First-principles data

| Formula | Space group | Functional | Volume by a learned potential, on a structure that it relaxed and DFT didn't [Å³ per atom] | Formation energy by a learned potential, on a structure that it relaxed and DFT didn't [eV per atom] | Energy above rivals by a learned potential, on a structure that it relaxed and DFT didn't [meV per atom] | measured |
|---|---|---|---|---|---|---|
| BaMgO2 | P3121 | a learned potential, on a structure that the potential relaxed and DFT didn't | 16.75 | -2.929 | 69 | - |
| LiClO4 | P4/nmm | a learned potential, on a structure that the potential relaxed and DFT didn't | 15.23 | -0.618 | 133 | LiClO4 (Pnma): volume = 12.05 Å³/atom (diffraction), formation enthalpy = -381 kJ/mol (298.15 K) |
| Sr9Nb7O24 | R-3 | a learned potential, on a structure that the potential relaxed and DFT didn't | 13.26 | -3.137 | 23 | - |
| Co2Cu3 | P4132, No. 213 | a learned potential, on a structure that the potential relaxed and DFT didn't | 11.58 | 0.132 | 132 | - |